Computed values

At the r²SCAN level, a two-dimensional (2D) nanosheet of InGaS₂ (remark: doubtful) shows an electron affinity (EA) of 4.4 eV. Experimentally, unstrained Co3Sn2S2 (R-3m) has a volume of 15.54 Å³/atom (diffraction). According to DFT-LDA, shandite Co₃Sn₂S₂ (-2% (112̄0) biaxial strain) has a V/N of 14 Å³/atom. According to HSEsol, rhombohedral ScInO₃ (R3c) has a theoretical electronic band gap of 4.3 eV. At the PET-OMat-S (machine-learned potential) level, monoclinic HfZrSe₄ (Pc) (+2% (010) biaxial strain) shows an E_strain of 7.797 meV/atom and an average in-plane stress (tensile positive) of 2.613 GPa. At the PBE+U level, orthorhombic Mn₂AlO₃F (Pnma) shows a cell length a of 10.34 angstrom, a unit cell dimension b of 3.302 angstrom and a unit cell dimension c of 10.84 angstrom. As measured, MgGa2O4 (Fd-3m) has a refractive index of 2 (spinel, single crystal, at 300 nm, ellipsometry). According to PBEsol+D3(BJ), spinel MgGa2O4 (Fd-3m) has a mean electronic dielectric constant ε∞ of 3.711, a n_avg (long-wavelength limit, mean over directions) of 1.926 and a birefringence (ne − no) of 0.000. According to PBE+U, triclinic Eu₂Mg₇F₁₈ (P1̄) has a cell length a of 6.848 angstrom, a unit cell dimension b of 7.204 angstrom and a unit cell dimension c of 7.491 angstrom. At the TPSS level, hexagonal actinium nitride (P6₃mc) (+1.5% biaxial (0001) strain at constant perpendicular cell length) shows an E_strain of 6.409 meV/atom and an average in-plane stress (tensile positive) of 2.733 GPa. According to PBE+D3(BJ), trigonal VSnS₄ (P3̄m1) has a largest local magnetic moment (spin contribution) of 1.087 μ_B. According to GGA-PBE, LaBiAl2O6 (R32) has a heat of formation of -2.6 eV per atom. According to PBE0, orthorhombic potassium tritelluride (Pnma) (+3.6% shear deformation between [010] and [001]) has a theoretical electronic band gap of 2.1 eV. Experiment gives CoFe (Pm-3m) an ordered moment of 3.05 μB (ordered CsCl type, for Fe, approximate). According to PW91, CsCl-type CoFe has a mean density of states in a window of roughly ±0.2 eV centred on EF of 0.750 states/eV per atom, a Fermi-surface average of vF of 3.769 10⁵ m/s, a DOS spin polarization near EF of -57.89 % and a largest local magnetic moment (spin contribution) of 2.756 μ_B. At the GGA-PBEsol level, trigonal MgHgTe₂ (P3m1) shows a heat of formation of -0.5 eV per atom. According to GGA-PBEsol, cubic yttrium oxide (+1.2% (001) biaxial strain) has an E_strain of 2.626 meV/atom and an average in-plane stress (tensile positive) of 2.525 GPa. Measurements on CrAsO4 (phase not stated) find a formation enthalpy of -1062.1 kJ/mol (298.15 K). At the DFT-LDA level, orthorhombic chromium arsenate (Cmcm) (remark: not the ground state; doubtful: it includes the strain energy of another functional's geometry) shows a heat of formation of -1.7 eV per atom. According to PW91+SOC, tetragonal Sc₂ZnSi (P4/mmm) has a mean density of states in a window of roughly ±0.2 eV centred on EF of 0.693 states/eV per atom and a Fermi-surface average of vF of 2.847 10⁵ m/s.